Formula	Symmetry	Case	Functional	Remark	Result	experiment
Ag1 Al1 Cs2 F6	Fm-3m, cubic	-	r2SCAN	-	formation energy -3.06 eV per atom	-
NaSbS2 (sodium antimony disulfide)	R-3m, rhombohedral	-	r2SCAN+rVV10	-	net magnetic moment 0.00 μB per atom	-
ordered Mg0.25Hg0.75Te	P-43m, cubic	-	HSE06	-	computed band gap 0.77 eV	-
Al1 Au2 Hf1	Fm-3m, cubic	-	PBEsol, quasi-harmonic to first order	-	mean linear thermal expansion at 300 K by PBEsol 12.5 10⁻⁶/K; mean linear thermal expansion from 300 to 1000 K by PBEsol 12.8 10⁻⁶/K; mean Grüneisen parameter at 300 K by PBEsol 2.54	-
In1 K1 O2	R-3m, rhombohedral	-	r2SCAN	-	mean electron effective mass 0.33 electron masses	-
NaZnSb (sodium zinc antimonide)	P4/nmm, tetragonal	-	r2SCAN	-	volume 24.2 Å³ per atom	volume 24.61 Å³/atom (diffraction)
Cs2 F6 Pb1	P-3m1, trigonal	-	r2SCAN	-	volume 19.9 Å³ per atom	-
Cs2LiYBr6 (CLYB)	Fm-3m, cubic	-	r2SCAN+rVV10	-	volume 32.9 Å³ per atom	-
elpasolite Cs2LiYCl6	Fm-3m	-	r2SCAN+rVV10	-	density 3.40 g/cm³; energy above competing phases -28 meV/atom; cohesive energy 4.08 eV/atom	density 3.31 g/cm³
Cr3Ge	Pm-3n	-	PBEsol	-	net magnetic moment 0.00 μB per atom	-
antiperovskite La3InN	Pm-3m	-	r2SCAN	-	net magnetic moment 0.00 μB per atom	-
C1 Cl1 La2	R-3m, rhombohedral	-	r2SCAN	-	net magnetic moment 0.00 μB per atom	-
beta-dipotassium carbonate	C2/c, monoclinic	-	HSE06	-	net magnetic moment 0.00 μB per atom	-
Cu1 Na1 Te1	P4/nmm, tetragonal	-	r2SCAN	-	volume 22.4 Å³ per atom	volume 22.73 Å³/atom (diffraction)
As2 Os1	I4/mcm, tetragonal	-	r2SCAN	-	volume 16.4 Å³ per atom	As2 Os1 (Pnnm): volume 16.82 Å³/atom (diffraction)
K1 Sb1 Se2	C2/c, monoclinic	-	r2SCAN+rVV10	-	mean electron effective mass 0.50 electron masses	-
ThAs	Fm-3m	-	PBEsol, Reuss's bound at 300 K	-	Reuss bulk modulus at 300 K by PBEsol 106 GPa	bulk modulus 118 GPa (high-pressure X-ray diffraction)
KGaGe	P63/mmc	element: K	r2SCAN+rVV10, harmonic	-	lowest optical phonon at Γ (negative if imaginary) by r2SCAN 44 cm⁻¹; highest phonon at Γ without the LO shift by r2SCAN 277 cm⁻¹; lowest phonon among the waves that double the cell (negative if imaginary) by r2SCAN 29 cm⁻¹; most imaginary phonon (negative, or 0 if there is none) by r2SCAN 0 cm⁻¹; top of the phonon spectrum by r2SCAN 288 cm⁻¹; mean phonon frequency by r2SCAN 138 cm⁻¹	-
half-Heusler YPdSb	-	-	r2SCAN+rVV10	-	volume 23.4 Å³ per atom	-
RbPbI3 (rubidium lead triiodide)	Cmcm, orthorhombic	-	r2SCAN+rVV10	-	formation energy -1.15 eV per atom	-
YOI (yttrium oxyiodide)	C2/m, monoclinic	-	r2SCAN+D4	-	volume 26.2 Å³ per atom	-
Ce3SnN	Pm-3m	-	r2SCAN	the magnetic order is undecided	net magnetic moment 0.00 μB per atom	-
Ba2 Bi1 Br1	R-3m, rhombohedral	gap: own, wavelength: 2000, thickness: 500	r2SCAN+rVV10 with independent particles and r2SCAN+rVV10's gap	-	electronic permittivity by independent particles 7.51	-
cubic CsPbBr3	Pm-3m	-	DD-r2SCANH with spin-orbit coupling	-	excess of the least direct gap over the band gap by DD-r2SCANH 0.00 eV	-